At the hybrid DFT (HSE06) level, wurtzite GaP [P63mc] shows a computed band-gap energy of 2.2 eV. Measurements on GaP (P63mc) find a band gap of 2.19 eV (nanostructure, film, 10 K, photoluminescence excitation).
According to SevenNet-0 (machine-learned potential), TiTaNi$_{2}$Al$_{4}$ [Pmm2, No. 25] (remark: doubtful: it relaxed to a cell whose proportions differ from the given one's by over 8%) has a compression modulus of 138 GPa.